At the r²SCAN level, Ba2HfZrO6 (P4/mmm) shows a heat of formation of -3.70 eV per atom.
According to rVV10, ordered W0.5Mo0.5Te2 (Pmmn, no. 59) has a heat of formation of -0.08 eV per atom.
At the r²SCAN level, Nb2MoO6 (P42/mnm) shows a heat of formation of -2.57 eV per atom.
At the r²SCAN level, SnGeInSb3Te8 (Pm, no. 6) shows a heat of formation of -0.06 eV per atom.
According to SevenNet-0 (machine-learned potential), IrNiCu2 intermetallic (Cm, no. 8) has a heat of formation of 0.07 eV per atom.
According to PBE, ScCo8Ni3Ga4 intermetallic (R-3m, no. 166) has a heat of formation of -0.17 eV per atom.
At the PBE+D3(BJ) level, ordered Ge0.5Sn0.5Se2 (P-3m1, no. 164) shows a heat of formation of -0.24 eV per atom.
According to PBE+U, MnB3O6 (Ibam) has a heat of formation of -2.45 eV per atom.
At the WC level, LiCaSn (P-6m2) shows a heat of formation of -0.64 eV per atom.
According to PET-OMAD-S (machine-learned potential), TaV5CN5 (P3m1, no. 156) has a heat of formation of -1.08 eV per atom.
According to r²SCAN+rVV10, the tantalum oxide Ta2O5 (Cmmm, no. 65) (remark: doubtful: it includes the strain energy of another functional's geometry) has a heat of formation of -3.12 eV per atom. Experiment gives Ta2O5 (phase not stated) a formation enthalpy of -2060 kJ/mol.
At the MACE-MPA-0+D3(BJ) (machine-learned potential) level, beta-InGaO3 shows a heat of formation of -1.95 eV per atom.
According to PET-MAD-S 1.6 (machine-learned potential), ordered Ti0.75Zr0.25N (C2/m, no. 12) has a heat of formation of -1.95 eV per atom.
At the PBEsol level, ordered Ge0.2Si0.8C (R3m, no. 160) shows a heat of formation of 0.52 eV per atom.
According to PET-OMAD-S (machine-learned potential), TiTaGe2Si2 (F222, no. 22) has a heat of formation of -0.51 eV per atom.
At the SevenNet-l3i5+D3(BJ) (machine-learned potential) level, KNaO8I2 (R-3m) shows a heat of formation of -0.78 eV per atom.
According to PBEsol, the aluminum gallium tungsten oxide Al5GaWO12 (P1, no. 1) (remark: doubtful: it includes the strain energy of another functional's geometry) has a heat of formation of -2.62 eV per atom.
At the vdW-DF-C09 level, the magnesium lanthanum lutetium sulfide MgLaLuS4 (I4mm, no. 107) (remark: doubtful: it includes the strain energy of another functional's geometry) shows a heat of formation of -1.94 eV per atom.
At the PBE+U level, Mn2CoWO6 (R3) shows a heat of formation of -1.98 eV per atom.
At the PBEsol level, Fe2B (I4/mcm) shows a heat of formation of -0.37 eV per atom. In the lab, it shows a formation enthalpy of -17 kcal/mol (298 K).
According to LDA, the hafnium zirconium niobium nitride Hf2ZrNb2N5 (I4mm, no. 107) (remark: doubtful: it includes the strain energy of another functional's geometry) has a heat of formation of -1.87 eV per atom.
At the r²SCAN level, Ba2OI2 (Cmmm, no. 65) (remark: doubtful: it includes the strain energy of another functional's geometry) shows a heat of formation of -2.34 eV per atom.
According to PET-OMAD-S (machine-learned potential), the tin lead silicide Sn2Pb3Si3 (R3m, no. 160) has a heat of formation of 0.33 eV per atom.
At the PBEsol level, L12 TiNi3 shows a heat of formation of -0.50 eV per atom. In the lab, TiNi3 (P63/mmc) shows a formation enthalpy of -169 kJ/mol, or -0.437 eV per atom (by direct synthesis calorimetry).